First-principles data

| Formula | Symmetry | Functional | Result | expt. |
|---|---|---|---|---|
| Cs2Cd2O3 | C2/m | HSE06 | calculated Eg^dir 2.33 eV | - |
| Ga4SbAs3 | Pmn2_1 | r2SCAN+rVV10 | volume per atom 23.9 Å^3/atom | - |
| Cs2GeF6 | Fm-3m | r2SCAN | volume per atom 20.1 Å^3/atom | volume = 20.18 Å³/atom (diffraction) |
| Ta3Sn | Pm-3n | r2SCAN | E_form -0.08 eV atom⁻¹ | - |
| Mo2CuAl5H | Pmm2 | r2SCAN | net magnetization 0.00 μB per atom | - |
| Tl knocked out of GaAs at +1.5% strain | - | VASP (LDA) | threshold electron beam energy for displacement damage 633 keV; formation energy of the Frenkel defect 4.97 eV; return barrier Eb 0.160 eV; pair relaxation volume -0.589 Å³ | - |
| RaNiSi | Pnma | r2SCAN | net magnetization 0.00 μB per atom | - |
| beryllium-doped BAs with a dopant concentration of 10^18.85 cm⁻³, annealed at 700 °C after growth at 900 °C, an anion share of 0.5 and a hydrogen partial pressure of 10^−1 bar | - | HSE06 (33% exact exchange in cubic BN) defect energies in mass action | base-10 logarithm of the hole concentration per cm³ 18.85; supersaturation Δμ -0.0821 eV | - |